Simulation summary

trigonal HgZn5Te6 in P3m1; Stillinger-Weber (force field); cell volume per atom: 29.2 Å³/atom
kesterite-type Cu2ZnSnSe4; DFT (PBEsol); cell volume per atom: 22.6 Å³/atom [experimental value: Cu2ZnSnSe4 (I-42m): volume 22.93 Å³/atom (diffraction)]
scheelite-type YVO4; SOGGA; cell volume per atom: 11.6 Å³/atom [experimental value: YVO4 (I41/amd): volume 13.28 Å³/atom (diffraction)]
IrAgCu3 in Cm; hybrid DFT (HSE06); cell volume per atom: 13.6 Å³/atom
orthorhombic TaAu in Cmme; DFT (PBEsol) (remark: without LO-TO splitting); top zone-centre optical mode: 185 1/cm
LuRhF6 in R-3; DFT (r2SCAN) (remark: without LO-TO splitting); top zone-centre optical mode: 615 1/cm
La2Pd2PBiO2 in P4mm; DFT (r2SCAN); cell volume per atom: 19.8 Å³/atom
tetragonal RuPtAl2 in P4/mmm; DFT (PBEsol); room-temperature resistivity: 3.3 μΩ cm
monoclinic InScGaAl2N5 in Cm; GW (G₀W₀@r²SCAN); theoretical E_gap: 3.36 eV
ScGa5N6 in P-4m2, on the lattice of ScAl5N6; r²SCAN50; theoretical E_gap: 6.37 eV
trigonal KNaTeBr6 in P312, +1% uniaxial strain along [11-20], other dimensions held; DFT (r2SCAN) (remark: without LO-TO splitting); top zone-centre optical mode: 194 1/cm
Cu2CdSiS2Te2 in C2, -1% uniaxial strain along [001]; DFT (r2SCAN); frequency of the lowest Γ-point optical mode (negative values denote imaginary frequencies): 53.12 1/cm
c-BP; PET-OMAD-S (machine-learned potential); cell volume per atom: 11.5 Å³/atom [experimental value: volume 11.77 Å³/atom (diffraction)]
monoclinic Sr5AsP7 in Cm; DFT (PBEsol); vt (polycrystal): 2.962 km s⁻¹; ΘD (elastic): 332.4 K
tetragonal TaTiNb4Si4 in P4/m, -0.5% biaxial strain in the (001) plane; SevenNet-0 (machine-learned potential); E(ε) − E(0): 0.532 meV per atom; mean in-plane stress σ∥ (positive = tensile): -1.063 GPa
rhombohedral KIrS2 in R-3m; DFT (r2SCAN); E_form: -0.55 eV atom⁻¹